Calculated properties

ZrHfO4 in I-4m2 (biaxially strained by -1.5% in the (001) plane) was studied in PBEsol, where its volume equals 13.8 Å³ per atom.

Within r2SCAN, PbInTlBr2I2 in Cm is found to have a volume of 39.3 Å³ per atom.

Within PBEsol, Ru2Ni in P-3m1 is found to have a volume of 12.6 Å³ per atom.

Within OFR2, Bi3InAg4Sb4 in Pm (remark: doubtful: it relaxed to a cell whose proportions differ from the given one's by over 8%) is found to have a volume of 25.2 Å³ per atom.

CuAlS2 in P-4m2 was studied in r2SCAN, where its volume equals 18.3 Å³ per atom. As measured, CuAlS2 (I-42d) has a volume of 18.38 Å³/atom (diffraction).

ZnTiMg in P4/nmm was studied in LDA, where its volume equals 16.6 Å³ per atom.

Within rVV10, hexagonal Sb2Te is found to have a volume of 33.7 Å³ per atom.

Within HSE06, Cd2Mg2SeTe3 in R3m is found to have a volume of 32.7 Å³ per atom.

HOF in P2_12_12_1 was studied in PBEsol+D3(BJ), where its volume equals 8.9 Å³ per atom.

Mg2ZnS3 in P-3m1 was studied in PET-OMat-S (machine-learned potential), where its volume equals 17.5 Å³ per atom.

VRbTe3 in C222_1 was studied in TM, where its volume equals 31.1 Å³ per atom.

BaAl2H2 in P-3m1 was studied in PET-OMAD-S (machine-learned potential), where its volume equals 17.7 Å³ per atom.

CaRh3SnGe in P-6m2 was studied in PBEsol, where its volume equals 18.1 Å³ per atom.

AlCu in Pm-3m (biaxially strained by +0.8% in the (001) plane) was studied in r2SCAN (remark: doubtful: the k-mesh, or the interpolation on it, may be too coarse), where its volume equals 12.8 Å³ per atom. Experiment gives unstrained AlCu (C2/m) a volume of 14.03 Å³/atom (diffraction).

Within PBEsol, Ru2SrGeAs in I4mm is found to have a volume of 18.6 Å³ per atom.

Within MS2, SnGeSi4 in I-4m2 (-0.75% biaxial strain in the (001) plane) is found to have a volume of 22.3 Å³ per atom.